Benchmark for Sr3Al2Sn2 (Immm)

Volume. Calculations give 31.63 Å³/atom with MACE-MPA-0 (machine-learned potential), 31.51 Å³/atom with r²SCAN+rVV10, 30.83 Å³/atom with GGA-PBEsol, 31.92 Å³/atom with r²SCAN, 32.13 Å³/atom with PET-OMat-S (machine-learned potential) and 32.15 Å³/atom with GGA-PBE. Experiment gives 31.21 Å³/atom (diffraction).